When B2GaN2P (space group No. 156) is calculated with PET-OMat-S (machine-learned potential), the bulk modulus is 181 GPa.

When CuS2Sb (space group No. 156) is calculated with PET-MAD-S 1.6 (machine-learned potential), the bulk modulus is 72 GPa. When CuS2Sb (Pnma) is measured, the bulk modulus is 49 GPa (single crystal, synchrotron single-crystal XRD in neon).